First-principles data

## LiOH (P4/nmm), sheet, 5 layers
PBE+D3(BJ) results
cleaving energy: 0.48 J/m²

## SnFe3 (P63/mmc), (0001) face, t_film = 6.4 Å
r²SCAN results
net magnetic moment μ: 1.93 μB per atom

## Fe2PBr (P4mm), sheet, 1 layer
PBE+D3(BJ) results
average nearest-neighbor distance: 2.370 Å
thickness between the outermost atoms: 3.395 Å
a: 3.504 Å

## TaBiSe4 (Cm), two-dimensional crystal, number of layers: 2
PBE+D3(BJ) results
density of states N(E) averaged over approximately EF ± 0.2 eV: 0.265 states/eV per atom

## GeSiO4 (C2221), (110) surface, 10.2 Å film
HSE06@PBE results
calculated lowest direct bandgap: 5.793 eV

## GeSnO4 (Cmmm), (010) surface, 6.6 Å film
r²SCAN results
electron affinity: 6.12 eV

## Co (Fm-3m)
LDA results
density of states N(E) averaged over approximately EF ± 0.2 eV: 1.174 states/eV per atom
average electron speed at the Fermi level: 3.763 10⁵ m/s
DOS spin polarization near EF: -73.89 %
maximum local spin moment: 1.691 μB
measured: Co (cubic close-packed (fcc), nanocrystalline, Fm-3m): ordered moment = 1.8 μB (film, 21.6 nm, for Co, 300 K, SQUID magnetometry)

## WZ InAs, (10-10) face, t_film = 7.4 Å
HSE06+D3(BJ) results
calculated lowest direct bandgap: 1.459 eV
measured: InAs (wurtzite, P63mc): band gap = 0.48 eV (nanostructure, 10 K, polarized photocurrent spectroscopy)